First-principles data

rhombohedral Sr2AsCl in R-3m, +1% biaxial strain in the (0001) plane
functional: r2SCAN meta-GGA
V/N: 31.6 Å3/atom

CaRu2GeAs in I4mm
functional: PET-OMat-S (machine-learned potential)
V/N: 18.4 Å3/atom

tetragonal K2HgSiSe4 in I-42m, +1.2% uniaxial strain along [001]
functional: vdW-DF2
V/N: 30.5 Å3/atom

monoclinic HgSn2ZnSe4 in C2/m
functional: DFT (PBEsol)
V/N: 23.3 Å3/atom

rhombohedral In4BAs3Sb2 in R3m
functional: r2SCAN meta-GGA
V/N: 28.3 Å3/atom

monoclinic Pt3Se4TeS in Cm
functional: rVV10
V/N: 22.2 Å3/atom

tetragonal CaCu2GaSi in I4mm
functional: LAK
V/N: 17.4 Å3/atom

monoclinic Ta5Pt in C2/m
functional: DFT (PBEsol)
V/N: 17.1 Å3/atom

Al5As2P3 in R3m, -1.5% biaxial strain in the (0001) plane
functional: DFT (PBEsol)
V/N: 20.9 Å3/atom

tetragonal AgGa2AsSe2 in I-4m2
functional: PBE0
V/N: 24.3 Å3/atom

orthorhombic Zr3MoRu2Si3 in Amm2
functional: optPBE-vdW
V/N: 16.4 Å3/atom

monoclinic Al2Ge2O7 in C2/m
functional: DFT-LDA
V/N: 10.4 Å3/atom
measured: Al2Ge2O7 (C2/c): volume = 11.39 Å³/atom (diffraction)